{"compound": "intermetallic SrMgAu2In2", "space_group": "P-3m1, trigonal", "method": "DFT (PBEsol)", "remark": "without LO-TO splitting", "top zone-centre optical mode [cm⁻¹]": 191}
{"compound": "copper aluminum tin selenide CuAlSnSe4", "space_group": "I-4, tetragonal", "system": "(001)-plane biaxial strain: +2%", "method": "r2SCAN meta-GGA", "remark": "without LO-TO splitting", "top zone-centre optical mode [cm⁻¹]": 341}
{"compound": "rubidium cesium scandium telluride RbCsSc2Te4", "space_group": "P-6m2, hexagonal", "method": "r2SCAN meta-GGA", "remark": "without LO-TO splitting", "top zone-centre optical mode [cm⁻¹]": 243}
{"compound": "intermetallic CuAuSn", "space_group": "I4/mmm, tetragonal", "method": "PET-OMAD-S (machine-learned potential)", "remark": "without LO-TO splitting", "top zone-centre optical mode [cm⁻¹]": 179}
{"compound": "awaruite (Ni3Fe)", "system": "[110] axis strained by -3%, remaining dimensions unchanged", "method": "r2SCAN meta-GGA", "remark": "without LO-TO splitting", "top zone-centre optical mode [cm⁻¹]": 323}
{"compound": "Zr2Pb2CGe3", "space_group": "Pmm2, orthorhombic", "method": "r2SCAN meta-GGA", "remark": "without LO-TO splitting", "top zone-centre optical mode [cm⁻¹]": 570}
{"compound": "ZrGeO4", "space_group": "I-4m2, tetragonal", "method": "SevenNet-l3i5 (machine-learned potential)", "remark": "without LO-TO splitting", "top zone-centre optical mode [cm⁻¹]": 681, "measured": "ZrGeO4 (I41/a): highest zone-centre phonon 802 cm⁻¹ (powder, Raman spectroscopy)"}
{"compound": "Ca2InO3Cl", "space_group": "P4/nmm", "method": "DFT (PBEsol)", "remark": "without LO-TO splitting", "top zone-centre optical mode [cm⁻¹]": 685}
{"compound": "L21 VNi2Sn", "method": "HSE06 hybrid DFT", "remark": "without LO-TO splitting", "top zone-centre optical mode [cm⁻¹]": 224}
{"compound": "scandium niobium oxide ScNbO4", "space_group": "F-43m, cubic", "system": "constrained to the AlNbO4 lattice", "method": "r2SCAN+D3(BJ)-ATM", "remark": "without LO-TO splitting", "top zone-centre optical mode [cm⁻¹]": 1244}
{"compound": "intermetallic Rh2In3", "space_group": "P-3m1, trigonal", "method": "HISS", "remark": "without LO-TO splitting", "top zone-centre optical mode [cm⁻¹]": 200}
{"compound": "ZrTe2", "space_group": "Fd-3m", "system": "on the lattice of TiTe2", "method": "DFT (PBEsol)", "remark": "without LO-TO splitting", "top zone-centre optical mode [cm⁻¹]": 229}
{"compound": "CsAlSi", "space_group": "P-6m2", "method": "HSE06 hybrid DFT", "remark": "without LO-TO splitting", "top zone-centre optical mode [cm⁻¹]": 437}
{"compound": "In3Al2N2P3", "space_group": "R3m, rhombohedral", "system": "uniaxial strain ε = -1.2% along [1-100]", "method": "PET-OMAD-S (machine-learned potential)", "remark": "without LO-TO splitting", "top zone-centre optical mode [cm⁻¹]": 690}
{"compound": "cadmium zinc sulfide CdZn3S4", "space_group": "Amm2, orthorhombic", "system": "(001)-plane biaxial strain: -0.8%", "method": "DFT (PBEsol)", "remark": "without LO-TO splitting", "top zone-centre optical mode [cm⁻¹]": 334}
{"compound": "intermetallic MoNiAl2", "space_group": "Fm-3m, cubic", "system": "(001)-plane biaxial strain: +3%", "method": "DFT-LDA", "remark": "without LO-TO splitting", "top zone-centre optical mode [cm⁻¹]": 327}
{"compound": "NaAlS2", "space_group": "R-3m", "method": "B1WC", "remark": "without LO-TO splitting", "top zone-centre optical mode [cm⁻¹]": 449}
{"compound": "chalcopyrite CuBSe2", "system": "uniaxial strain ε = -1.5% along [001]", "method": "DFT (PBEsol)", "remark": "without LO-TO splitting", "top zone-centre optical mode [cm⁻¹]": 589}
{"compound": "TlPN2", "space_group": "Fd-3m, cubic", "method": "GAM", "remark": "without LO-TO splitting", "top zone-centre optical mode [cm⁻¹]": 1228}
{"compound": "lutetium aluminum chloride LuAlCl6", "space_group": "C2, monoclinic", "method": "optB88-vdW", "remark": "without LO-TO splitting", "top zone-centre optical mode [cm⁻¹]": 352}
{"compound": "CrB-type MoB", "system": "(100)-plane biaxial strain: +3.6%", "method": "rev-vdW-DF2", "remark": "without LO-TO splitting", "top zone-centre optical mode [cm⁻¹]": 584}
{"compound": "wurtzite BeSe", "space_group": "P63mc", "method": "rev-vdW-DF2", "remark": "without LO-TO splitting", "top zone-centre optical mode [cm⁻¹]": 554, "measured": "BeSe (F-43m): highest zone-centre phonon 501 cm⁻¹ (film, Raman scattering)"}
{"compound": "intermetallic CaZrIr2", "space_group": "P4/mmm, tetragonal", "method": "HSE06 hybrid DFT", "remark": "without LO-TO splitting", "top zone-centre optical mode [cm⁻¹]": 266}
{"compound": "intermetallic HfIrPtAu", "space_group": "Pmmm, orthorhombic", "method": "optB88-vdW", "remark": "without LO-TO splitting", "top zone-centre optical mode [cm⁻¹]": 170}